rocksalt tantalum monoxide, constrained to the TaC lattice / MACE-MPA-0 (machine-learned potential) (remark: without LO-TO splitting) / highest Γ-point phonon frequency: 296 cm^-1
ZrYAs (space group P4/nmm) / PBEsol (remark: without LO-TO splitting) / highest Γ-point phonon frequency: 265 cm^-1
ZnCuYMg (space group F-43m), constrained to the MgScCuZn lattice / PET-MAD-S 1.6 (machine-learned potential) (remark: without LO-TO splitting) / highest Γ-point phonon frequency: 267 cm^-1
CdSnS2 (space group P4/mmm) / SevenNet-0 (machine-learned potential) (remark: without LO-TO splitting) / highest Γ-point phonon frequency: 113 cm^-1
HgCd2MgSe4 (space group I-42m) / PBEsol (remark: without LO-TO splitting) / highest Γ-point phonon frequency: 279 cm^-1
CoPtO2 (space group R-3m), (0001) in-plane biaxial strain of +2.4% / PBEsol (remark: without LO-TO splitting) / highest Γ-point phonon frequency: 708 cm^-1; vs lab value: unstrained CoPtO2 (delafossite, R-3m): highest zone-centre phonon 728 cm⁻¹ (A1g, highest of Raman-active modes only, Raman scattering)
ordered Cs0.5Rb1.5Te (space group P-4m2) / PET-OMat-S (machine-learned potential) (remark: without LO-TO splitting) / highest Γ-point phonon frequency: 82 cm^-1
Ni5Mo (space group P-62m) / EAM (force field) (remark: without LO-TO splitting) / highest Γ-point phonon frequency: 293 cm^-1
BaCaAu2Ag2 (space group P-3m1) / HSE06 (remark: without LO-TO splitting) / highest Γ-point phonon frequency: 170 cm^-1
VNIF3 (space group P-1) / HSE06+D3(BJ) (remark: without LO-TO splitting) / highest Γ-point phonon frequency: 1147 cm^-1
Al4CuPt2 (space group P4/mmm) / PET-MAD-S 1.6 (machine-learned potential) (remark: without LO-TO splitting) / highest Γ-point phonon frequency: 344 cm^-1
AuSr2As (space group R-3m) / PBEsol (remark: without LO-TO splitting) / highest Γ-point phonon frequency: 150 cm^-1
ordered Cd0.5Zn0.5S (space group P-4m2) / PBEsol (remark: without LO-TO splitting) / highest Γ-point phonon frequency: 307 cm^-1
Ca2AlAsO6 (space group Fm-3m), on the lattice of Sr2AlAsO6 / PBEsol (remark: without LO-TO splitting) / highest Γ-point phonon frequency: 793 cm^-1
Ta2V (space group P4/nmm), on the lattice of Ta2Mo / HSE06 (remark: without LO-TO splitting) / highest Γ-point phonon frequency: 239 cm^-1
ordered Hf0.5Zr0.5O2 (space group Cmmm), (100) in-plane biaxial strain of +0.5% / r2SCAN (remark: without LO-TO splitting) / highest Γ-point phonon frequency: 788 cm^-1
InCaGeH (space group P3m1) / PBEsol (remark: without LO-TO splitting) / highest Γ-point phonon frequency: 1135 cm^-1
BaTiS3 (space group C2/m) / PET-OMAD-S (machine-learned potential) (remark: without LO-TO splitting) / highest Γ-point phonon frequency: 406 cm^-1; vs lab value: BaTiS3 (hexagonal room-temperature phase, P63cm): highest zone-centre phonon 385 cm⁻¹ (300 K, polarized Raman)
VTaO5 (space group C2/c) / PET-OMAD-S (machine-learned potential) (remark: without LO-TO splitting) / highest Γ-point phonon frequency: 996 cm^-1
AuRb2H5 (space group I4mm), (001) in-plane biaxial strain of +3.6% / HISS+SOC (remark: without LO-TO splitting) / highest Γ-point phonon frequency: 2147 cm^-1
AuCs4RbP2 (space group R-3m) / r2SCAN (remark: without LO-TO splitting) / highest Γ-point phonon frequency: 292 cm^-1
strontium metavanadate (space group C2/m) / HSE06 (remark: without LO-TO splitting) / highest Γ-point phonon frequency: 1048 cm^-1
BaAuSi (space group Pmma) / PBEsol (remark: without LO-TO splitting) / highest Γ-point phonon frequency: 400 cm^-1
strontium gallium tantalate (space group C2/m) / PBEsol (remark: without LO-TO splitting) / highest Γ-point phonon frequency: 835 cm^-1
Cu2ScInO2Te2 (space group P4mm), P = 15 GPa / HSE06 (remark: without LO-TO splitting) / highest Γ-point phonon frequency: 575 cm^-1
Ag2TeI6 (space group R-3) / rVV10 (remark: without LO-TO splitting) / highest Γ-point phonon frequency: 139 cm^-1
PdSrCl6 (space group R-3) / PET-MAD-S 1.6+D3(BJ) (machine-learned potential) (remark: without LO-TO splitting) / highest Γ-point phonon frequency: 337 cm^-1
yttrium monocarbide (space group R-3m) / PET-OMAD-S (machine-learned potential) (remark: without LO-TO splitting) / highest Γ-point phonon frequency: 508 cm^-1
Ti2VCu (space group P42/mmc) / HSE06 (remark: without LO-TO splitting) / highest Γ-point phonon frequency: 359 cm^-1
ScSnTe (space group P4/nmm), at 4 GPa / LDA (remark: without LO-TO splitting) / highest Γ-point phonon frequency: 225 cm^-1
CaNaK2F6 (space group Fm-3m), P = 6 GPa / PBEsol (remark: without LO-TO splitting) / highest Γ-point phonon frequency: 515 cm^-1
Ga2ScYN4 (space group P4/mmm), constrained to the YScIn2N4 lattice / PBEsol (remark: without LO-TO splitting) / highest Γ-point phonon frequency: 504 cm^-1